DFT results

formula	symmetry	system	theory	computed bandgap energy [eV]	experimental value
InNiPtMg	F-43m, cubic	-	HSEsol	0.00	-
SrGeP2O8	C2/m, monoclinic	-	DD-r2SCANH	8.55	-
Cu3K2RbSb2	R-3m, rhombohedral	at the lattice parameters of RbK2Cu3As2	BLYP	1.09	-
Zn3MgCd2S6	Pm, monoclinic	-	r2SCAN	2.18	-
beta-GaN	-	-2.4% [110] uniaxial strain	GW (G0W0 from PBEsol)	2.86	unstrained GaN (zincblende, F-43m): band gap 3.3 eV (0 K)
Al4CuNiCo2	Amm2, orthorhombic	-	HSE06	0.00	-
SnCa4Te5	I4/mmm, tetragonal	at 1.5 GPa	HSE06	0.92	-
face-centered cubic Rn	-	-	HSE06+D3	6.07	-
AuYSi	P63/mmc, hexagonal	at the lattice parameters of YCuSi	OFR2	0.00	-
MgZn3O4	Cm	-	HSE06@PBE	3.13	MgZn3O4 (alloy, P63mc): band gap 3.83 eV (film, optical absorption)
Pd3Se4	C2/m, monoclinic	-1% [100] uniaxial strain	HSE06	0.00	-
Ga3ZnTi2	Cmmm, orthorhombic	-1% [100] uniaxial strain	r2SCAN	0.00	-